First-principles data

HfTa2Nb2C5 [C2/m] / r2SCAN / lattice constant a 10.06 Å / lattice constant b 4.503 Å / lattice constant c 7.116 Å
LaYNiCu [F4̄3m], (110)-oriented surface, film thickness 9.8 Å / optB88-vdW / calculated band gap 0.00 eV
tetragonal Zn₂TiO₄ / r2SCAN / lattice constant a 6.000 Å / lattice constant c 8.380 Å; vs observed: a = 5.993, c = 8.427 Å (diffraction)
Ca₂MgRh₃ [P6₃/mmc], (101̄0)-oriented surface, film thickness 14.2 Å / r2SCAN / surface energy 1.28 J/m2
Li₃Lu₃SeS₅ [Cm] / PBEsol / volume 19.1 Å³/atom
Cs₂ZnSnSe₄ [I4̄2m] / r2SCAN (remark: doubtful) / mean electron mass 0.60 m_e
Ca2Ti2SnO8 [C2/m] / PBEsol / volume 12.8 Å³/atom
Zr3Ag [Pm-3n], Cd substituting for Ag, 1 in 8 / r2SCAN / lattice constant a 5.555 Å / mean distance from the doped site to its 12 nearest neighbours 3.126 Å / change in volume per atom 0.426 %
BaLaSb [I4/mmm] / PBEsol / density of states within about 0.4 eV of the Fermi level 1.130 states/eV per atom
CsCOF₃ [P2₁/c] / r2SCAN / energy of formation -2.17 eV/atom
LaPd₇ [Fm3̄m], substitutional Y on the La site (Y_{La}), 1-in-4 replacement / r2SCAN / substitution energy -0.26 eV
Sr₄Cu₄Sc₃AlN₄ [I4mm] / PBEsol / density of states within about 0.4 eV of the Fermi level 0.305 states/eV per atom / shear modulus (Hill average) 17.40 GPa / Young's modulus (Hill average) 48.15 GPa / highest zone-centre vibration of the computed cell 750.7 cm⁻¹ / energy of mixing from SrCuAlN and SrCuScN in the P4/nmm structure 1.886 meV/atom / Poisson's ratio (Hill average) 0.384
Ga₇N₃As₄ [R3] / HSE06 / calculated widest gap near the Fermi level 1.312 eV / calculated gap between filled and empty levels 1.312 eV
HfNi₆Sn [P4/mmm], substitutional Ga on the Sn site (Ga_{Sn}), 1-in-4 replacement / PBEsol (remark: doubtful: the average over energy may be far from the value at the Fermi level itself, and can even change the other way) / density of states within about 0.4 eV of the Fermi level 0.658 states/eV per atom
Au₃Sn₂Sb, (110) thin film, film thickness ~13 Å, plane indexed on the ordered lattice, Ge replacing the outermost Sn atoms / r2SCAN / work function 4.70 eV
Ba₆HfO₈ [Fm3̄m], substitutional Ca on the Ba site (Ca_{Ba}), 1-in-12 replacement / DD-RSH-CAM / calculated widest gap near the Fermi level 5.097 eV / calculated gap between filled and empty levels 5.097 eV
TiPt3Se8 [P-3m1], neutral Se vacancy (site 3 of 4), 36-atom cell, from the pure elements / SevenNet-0 (machine-learned potential) (remark: doubtful: it includes the strain energy of another functional's geometry) / defect formation energy 1.69 eV
CaMg₅Pt₆ [Cmmm], substitutional Pb on the Mg site (Pb_{Mg}) (site 2 of 3), 1-in-15 replacement / HSE06 (remark: doubtful: it includes the strain energy of another functional's geometry) / substitution energy 1.43 eV
RhCo₂Ni₃Al₆ [Amm2] / PBEsol+DMFT / largest lasting moment of a d shell in the paramagnet 0.206 μB / largest instantaneous moment of a d shell 1.334 μB
CaLaRh₂ [P4/mmm], neutral Ca monovacancy (V_{Ca}), 32-site supercell / r2SCAN / density of states within about 0.4 eV of the Fermi level 0.456 states/eV per atom
BaCdBiF [P4/nmm], (100)-oriented surface, film thickness 4.6 Å / HSE06 / calculated band gap 0.81 eV
AgF₃ [Im3̄], neutral interstitial O (Oᵢ), 32-site supercell / r²SCAN-L / density of states within about 0.4 eV of the Fermi level 0.312 states/eV per atom
Mg₂CdZn₄O₇ [R3m] / r2SCAN / lattice constant a 3.257 Å / lattice constant c 56.56 Å
Au3TaSe4 [P-43m] / PBEsol / hole mass (harmonic mean over directions) 0.402 m_e / shear modulus (Hill average) 17.80 GPa / Young's modulus (Hill average) 45.70 GPa / elastic constant C11 68.47 GPa / elastic constant C12 18.64 GPa / elastic constant C44 14.17 GPa